First-principles data

formula & space group & system & functional & result & experimental value \\
\hline
GaInO3 & No. 169 & -2% uniaxial strain along [0001] & hybrid DFT (HSE06) & atomic volume 15.9 Å3/atom & unstrained GaInO3 (P63/mmc): volume 11.42 Å³/atom (diffraction) \\
NaCl-type GaP & - & - & hybrid DFT (HSE06) & B0 102 GPa & GaP (F-43m): bulk modulus 91.43 GPa \\
GaIn4N5 & No. 166 & - & hybrid DFT (HSE06) & calculated lowest direct band-gap energy E_dir 1.306 eV & Ga0.2In0.8N (alloy, P63mc): band gap 0.98 eV (film, 10 K, photoluminescence) \\
NbSe & No. 187 & - & OFR2 & atomic volume 17.6 Å3/atom & - \\
Ga3N2As & R3 & - & DFT (r2SCAN) & ρ 5.856 g/cm3; nearest-neighbor distance averaged over all atoms 2.049 Å; unit-cell parameter a 6.001 Å; c lattice constant 17.03 Å; mean bond length between the As site and its 4 nearest neighbours 2.329 Å & - \\
AgPt2 & No. 139 & - & PET-OMat-S (machine-learned potential) & formation energy 0.02 eV atom⁻¹ & - \\
Zn2Hg2PbSe5 & No. 160 & - & DFT (r2SCAN) & calculated lowest direct band-gap energy E_dir 0.242 eV & - \\
HfAg8 & I4/mmm & - & HSE12 & average DOS within approximately ±0.2 eV of the Fermi level 0.434 states/eV per atom & - \\